How well do first-principles methods describe C16H16CdO10S (C2)?

### Volume
| source | value | notes |
|---|---|---|
| lab | 10.08 Å³/atom | 295 K, diffraction |
| r2SCAN+rVV10 | 9.55 Å³/atom | calculated |